AgBi2S3Cl (P21/m): theory against experiment

### Volume
| source | value | notes |
|---|---|---|
| PBE | 24.15 Å³/atom | calculated |
| r²SCAN+rVV10 | 23.13 Å³/atom | calculated |
| PET-OMat-S (machine-learned potential) | 24.11 Å³/atom | calculated |
| PBEsol | 22.54 Å³/atom | calculated |
| r2SCAN | 23.65 Å³/atom | calculated |
| PET-OMAD-S (machine-learned potential) | 22.56 Å³/atom | calculated |
| expt. | 23.39 Å³/atom | diffraction |